First-principles data

LDA predicts that OsO₄ (I-42m) (under 2 GPa) has a calculated band gap of 3.20 eV.
rVV10 predicts that C18H10Br2N2O4 (P21/c) (at 1 GPa) (remark: doubtful: the cell's symmetry or starting geometry may have kept it from a lower structure) has a lowest optical phonon at the zone centre (negative if imaginary) of 27.53 cm⁻¹.
r2SCAN gives Li₂InGaSe₂Te₂ (Aem2) a volume of 28.3 Å³/atom.
r²SCAN+D3(BJ) predicts that HgCl2 (Fm-3m) has a volume of 23.8 Å³/atom. When HgCl2 (Pnma) is measured, the volume is 27.37 Å³/atom (diffraction).
PBEsol predicts that Hf₂Ti₂NbN₅ (R-3m) (ε_biax = +2.4% in the (0001) plane, all other strains zero) has a density of states within about 0.2 eV of the Fermi level of 0.378 states/eV per atom, an energy relative to the unstrained cell of 23.44 meV/atom and a mean in-plane stress, positive in tension of 14.20 GPa.
r²SCAN+SOC predicts that SrCaPd₂In₄Si₂ (C2) has a density of states within about 0.2 eV of the Fermi level of 0.261 states/eV per atom.
MACE-MPA-0 (machine-learned potential) gives ScFeBC (P4/nmm) an elastic constant C44 of 47.54 GPa, a Poisson's ratio (Hill average) of 0.304, a longitudinal speed of sound in a polycrystal of 6.573 km/s, a transverse speed of sound in a polycrystal of 3.490 km/s and an elastic Debye temperature of 523.5 K.
r²SCAN+rVV10 gives V₃Re₂Al (P4/mmm) a density of states within about 0.2 eV of the Fermi level of 0.567 states/eV per atom, a spin polarisation near the Fermi level of 60.50 % and a largest spin moment on one atom of 0.997 μB.
r²SCAN+rVV10 predicts that CuSn₃O₄ (P4mm) has a volume of 16.2 Å³/atom.
HSE06 predicts that RbCdBiBr₆ (P312) has a density of 4.118 g/cm³, a mean distance to the nearest neighbour of 2.886 Å, a lattice constant a of 7.351 Å, a lattice constant c of 7.637 Å and a mean distance from the Rb site to its 6 nearest neighbours of 3.504 Å.
HSE06 gives ordered Cd₀.₇₅Zn₀.₂₅S (R-3m) a calculated smallest direct gap of 1.150 eV.
PBEsol gives Li₂ZnTi₃O₈ (P2₁3) ((001) in-plane biaxial strain of +1.6%) an energy relative to the unstrained cell of 2.773 meV/atom and a mean in-plane stress, positive in tension of 2.654 GPa.
PBEsol predicts that ordered In₀.₇₅Al₀.₂₅As (R-3m) has a formation energy of -0.10 eV/atom.
r2SCAN gives Sn2GePb (P-6m2) (-0.8% biaxial strain in the (10-10) plane) a volume of 33.2 Å³/atom.
rVV10 gives WS2 (R-3m) a bulk modulus of 51 GPa. As measured, WS2 (P63/mmc) has a bulk modulus of 61 GPa.
MACE-MPA-0 (machine-learned potential) predicts that Ca2RuAg3O6 (C2/m) (remark: without LO-TO splitting) has a highest zone-center phonon frequency of 569 cm-1.